Calculated properties

According to PET-OMat-S (machine-learned potential), Ti4Nb4C5 in Cm (biaxially strained by +2.4% in the (001) plane) has a mean atomic volume of 13.4 Å^3/atom.
At the PBE+D4 level, 3R-copper indium oxide shows a mean atomic volume of 14.1 Å^3/atom. Experimentally, it has a volume of 13.60 Å³/atom (diffraction).
According to DFT (PBE), TiWCN in P3m1 has a mean atomic volume of 10.4 Å^3/atom.
According to PBE+U, K2LiFeO3 in Cmme has a mean atomic volume of 15.3 Å^3/atom.
At the DFT (LDA) level, CdHg6Se2Te5 in R3m shows a mean atomic volume of 32.2 Å^3/atom.
According to PET-OMAD-S+D3(BJ) (machine-learned potential), Cd5Hg2SeTe6 in Imm2 (biaxially strained by +2% in the (001) plane) has a mean atomic volume of 32.4 Å^3/atom.
According to DFT (r2SCAN), Sn2Zn3SSe4 in Cm has a mean atomic volume of 22.4 Å^3/atom.
According to DFT (PBEsol), Sc5InN6 in Cmmm (-2% biaxial strain in the (001) plane) has a mean atomic volume of 11.1 Å^3/atom.